Calculated properties

Nb1 Sn2 (I4/mcm), (101) facet, 4.3 Å film by r²SCAN → theoretical band gap 0.00 eV [measured: bulk Nb1 Sn2 (Fddd): band gap = 0 eV (a metal, no gap)]
Ag3 Au2 Zn6 (C2/m) by WC → theoretical band gap 0.00 eV
Bi1 C2 In1 Nb4 (P-6m2), (11-20) facet, 8.1 Å film by PBEsol → theoretical band gap 0.00 eV
As1 S2 Sc3 (C2/m) by BEEF-vdW → theoretical band gap 0.00 eV
Ca2 Mg1 S3 (Immm), (001) facet, 11.6 Å film by r2SCAN+D3(BJ) → theoretical band gap 2.96 eV
Co4 Ni1 (C2/m), (100) facet, 7.1 Å film by vdW-DF2 → theoretical band gap 0.00 eV
Mo1 Rh2 Ti3 (P4/mmm) by HSE12s → theoretical band gap 0.00 eV
TaCrN (P31m), (10-10) surface, 17.5 Å film by HISS → theoretical band gap 0.00 eV
Ga2 Pd7 Sc1 (I4/mmm), (100) facet, 4.0 Å film by vdW-DF → theoretical band gap 0.00 eV
MnTe2S6 (C2/m), sheet, 1 layer by LDA (remark: doubtful: the gap is so narrow that the bands may be crossed or inverted) → theoretical band gap 0.14 eV
Ga2Te5 (digallium pentatelluride) (C2/m) by HSE06+D3 → theoretical band gap 0.87 eV [measured: Ga2Te5 (I4/m): smallest direct gap = 1.36 eV (film, optical absorption corrected for scattering)]
Mn1 P1 Rh1 (Pnma), (010) facet, 3.6 Å film by PBEsol+DMFT → theoretical band gap 0.00 eV